{"compound": "1T-titanium disulfide", "method": "HSE06 hybrid DFT", "volume per atom [Å³/atom]": 21.8, "observed": "volume 19.14 Å³/atom (diffraction)"}